First-principles data

## wurtzite GaP (P63mc)
DFT-PBE results
volume: 20.9 Å³ per atom
measured: GaP (F-43m): volume 20.24 Å³/atom (diffraction)

## monoclinic Bi4Se2S3Te (Cm, No. 8)
PET-OMat-S+D3(BJ) (machine-learned potential) results
volume: 27.8 Å³ per atom

## In2Ga6P6SbAs (P1)
revTPSS results
volume: 22.9 Å³ per atom

## monoclinic Si2GeO6 (C2, No. 5)
DFT (LDA) results
volume: 12.1 Å³ per atom

## orthorhombic BiVN2F2 (Cmmm, No. 65)
MACE-MPA-0 (machine-learned potential) results
volume: 14.6 Å³ per atom

## VTaC2 (R-3m)
PET-MAD-S 1.6 (machine-learned potential) results
volume: 10.0 Å³ per atom

## monoclinic HfTaSe4 (P2/m, No. 10)
PBE+D3(BJ) results
volume: 22.3 Å³ per atom

## MgSiO3 (C2/m)
rigid-ion Morse (force field) results
volume: 9.5 Å³ per atom
measured: MgSiO3 (Pbca): volume 10.39 Å³/atom (diffraction)

## monoclinic ZrTiO4 (C2/m, No. 12)
MACE-MPA-0 (machine-learned potential) results
volume: 13.9 Å³ per atom

## hexagonal RbKSr6 (P-6m2, No. 187)
DFT (r2SCAN) results
volume: 61.9 Å³ per atom

## SrIn2 (P63/mmc)
DFT-PBEsol results
volume: 28.7 Å³ per atom

## rhombohedral CaCdC2O6 (R-3, No. 148)
SevenNet-0 (machine-learned potential) results
volume: 12.4 Å³ per atom

## orthorhombic PtSn4 (Ccce, No. 68)
DFT-PBEsol results
volume: 23.4 Å³ per atom
measured: volume 23.39 Å³/atom (diffraction)

## orthorhombic Mg2SnO4 (Pbam, No. 55)
rigid-ion Morse (force field) results
volume: 11.2 Å³ per atom

## cubic Cd4SeS3 (P-43m, No. 215)
PET-OMat-S (machine-learned potential) results
volume: 27.1 Å³ per atom

## rhombohedral Mg2Zn2TeSe3 (R3m, No. 160)
MACE-MPA-0 (machine-learned potential) results
volume: 27.2 Å³ per atom

## trigonal AuCuIn2 (P-3m1, No. 164)
DFT-PBEsol results
volume: 19.9 Å³ per atom

## tetragonal GdCuAs2 (P4/nmm, No. 129)
MACE-MPA-0 (machine-learned potential) results
volume: 19.4 Å³ per atom

## trigonal NaLiSeS (P3m1, No. 156)
PET-OMat-S (machine-learned potential) results
volume: 21.4 Å³ per atom

## orthorhombic NbWO4 (Cmmm, No. 65)
PET-OMAD-S (machine-learned potential) results
volume: 11.3 Å³ per atom

## monoclinic Au3Cd2 (C2/m, No. 12)
DFT-PBEsol results
volume: 17.9 Å³ per atom

## γ-GaSe (R3m)
PBE+D3(BJ) results
volume: 24.5 Å³ per atom
measured: GaSe (P63/mmc): volume 24.24 Å³/atom (diffraction)

## tetragonal BaCaHfZrO6 (I-4, No. 82)
MACE-MPA-0 (machine-learned potential) results
volume: 14.2 Å³ per atom

## Zr2NC (R-3m)
DFT-PBEsol results
volume: 12.3 Å³ per atom

## orthorhombic CoNi2Si6 (Immm, No. 71)
DFT-PBEsol results
volume: 12.7 Å³ per atom

## Ga2Al2NAs3 (Pm)
GFN1-xTB (tight binding) results
volume: 20.0 Å³ per atom

## cubic MgCdCo4O8 (F-43m, No. 216)
DFT-PBE results
volume: 10.3 Å³ per atom

## rhombohedral Sb2SeTe2 (R3m, No. 160)
PBE+D3(BJ) results
volume: 29.5 Å³ per atom
measured: Sb2SeTe2 (R-3m): volume 30.32 Å³/atom (302 K, diffraction)

## monoclinic SnGeS2Se2 (P21/m, No. 11)
PBE+D3(BJ) results
volume: 22.4 Å³ per atom

## trigonal ZrTe2 (P-3m1, No. 164)
DFT (LDA) results
volume: 28.5 Å³ per atom

## cubic HgTe (F-43m, No. 216)
DFT-PBE results
volume: 36.9 Å³ per atom
measured: volume 33.50 Å³/atom (diffraction)

## monoclinic Ag6In8BiSb (Cm, No. 8)
r²SCAN+rVV10 results
volume: 23.2 Å³ per atom